* Nb3Ag in C2/m, (001) surface: the study of adsorption in HSE06 (starting from r²SCAN's structures) (remark: on one of two sides that nearly tie) E_ads(O) from HSE06 2.26 eV
* dilithium tungstate (Li2WO4) in I4_1/amd: r2SCAN meta-GGA ΔH_f -2.42 eV/atom [experiment: Li2WO4 (hexagonal, R-3): formation enthalpy = -1603.7 kJ/mol (298 K)]
* Sr3Zn2Sn2 in Immm, (001) surface: r2SCAN meta-GGA (remark: on (001), N next to Sr, H to Sn and Sr) r2SCAN activation energy for dissociation of adsorbed NH3 0.97 eV, dissociative adsorption barrier of gas-phase NH3 (r2SCAN) 0.31 eV, r2SCAN transition-state energy for NH3 dissociation 0.31 eV
* rubidium silicate (Rb2SiO3) in Cmce: r2SCAN meta-GGA density 3.83 g cm⁻³, energy relative to competing phases 15 meV per atom, cohesive energy (E_coh) 4.91 eV/atom
* TlCd15Be4S20 in P1: r²SCANh calculated E_g 1.11 eV
* Na3Li2NbO6 (110) in C2/c: r2SCAN meta-GGA surface energy per unit area 0.59 J m-2
* ZnCu4Zr (110) in F-43m: r2SCAN meta-GGA work function 4.48 eV
* ZnCdSeS in R3m: r2SCAN meta-GGA density 5.01 g cm⁻³, energy relative to competing phases 86 meV per atom, cohesive energy (E_coh) 2.79 eV/atom
* Ru4Ti8Cu9La2O36 in Immm: r2SCAN meta-GGA shear modulus G 100 GPa, modulus of elasticity 262 GPa
* Ca3Cs4I10 in I4/mmm: G0W0 with spin-orbit coupling calculated E_g 5.92 eV
* PdCs6I4 in R-3c: HSE06 hybrid DFT calculated minimum direct band gap 1.76 eV, bandgap calculated with spin–orbit coupling (SOC) 1.74 eV
* hexagonal ZrO in P-62m: DFT (PBEsol) volume 12.6 A^3/atom [experiment: ZrO (Fm-3m): volume = 12.33 Å³/atom (diffraction)]
* Nb4Sr5O15 in P-3c1: r2SCAN meta-GGA ΔH_f -3.21 eV/atom
* Au6HfY (110) in P2_1/m: r2SCAN meta-GGA work function 4.76 eV
* VSn2La12NaO24 in R3: r2SCAN meta-GGA K_0 114 GPa
* Ta3AgS6 in P6_3/mcm: r²SCAN+rVV10 total magnetic moment per atom 0.00 μB/atom
* SnMgAg2O4 (22-3) in C2/c: r²SCAN+rVV10 surface energy per unit area 1.26 J m-2
* LuB2C2 (101) in P4/mbm: r2SCAN meta-GGA surface energy per unit area 1.92 J m-2
* ScZrCdB3 in P-3m1: r2SCAN meta-GGA density 5.92 g cm⁻³, energy relative to competing phases 42 meV per atom, cohesive energy (E_coh) 5.69 eV/atom, total density of states (TDOS) at E_F 0.46 per eV per atom
* In3GaO6 in Pna21: the study of doping limits (r²SCAN, against HSE06's band edges) p-type Fermi-level pinning energy above the valence-band maximum 1.59 eV, E_C − E_F at the n-type doping limit -1.65 eV
* CaPdAs in I41md: HSE06 hybrid DFT calculated E_g 0.00 eV
* Ga8Pd3Tm3 (110) in Immm: r2SCAN meta-GGA surface energy per unit area 1.49 J m-2
* MoVLiO6 in P-1: r2SCAN meta-GGA volume 11.6 A^3/atom
* Sr2ScSbO6 in P21/c: HSE06 hybrid DFT calculated E_g 5.71 eV
* neodymium orthotantalate (NdTaO4) in P2_1/c: r2SCAN meta-GGA (remark: 4f moments left out) total magnetic moment per atom 0.00 μB/atom
* ZnV (001) in Cmme: r2SCAN meta-GGA surface energy per unit area 1.28 J m-2
* Ni3SiO5 in C2/m: r²SCAN+U weighted surface energy of the Wulff shape 0.72 J m-2, relative area of the most exposed facet family in the Wulff construction 66 %
* Sn2Sc7N6 (0001) in P6_3/mmc: r²SCAN+rVV10 work function 4.99 eV
* Ga4Ni12B (111) in Im-3m: r2SCAN meta-GGA (remark: on the B side of (111), with the saddle 0.20 eV below the gas) dissociative adsorption barrier of gas-phase H2O (r2SCAN) 0.00 eV
* GaFe4Mn (01-1) in P-1: r2SCAN meta-GGA surface energy per unit area 1.91 J m-2
* VK2SbSe2S3 in P2_1/m: an optimally tuned hybrid (PBE-based, with a spin-orbit correction) calculated E_g,dir − E_g,fund (OT hybrid functional) 0.00 eV
* SrMn2F6 in P-31m: HSE06 hybrid DFT maximum magnetic moment on an individual atom 4.29 μ_B, magnetization 0.84 T, E(lowest non-FM order) − E(FM) 0.0 meV per magnetic atom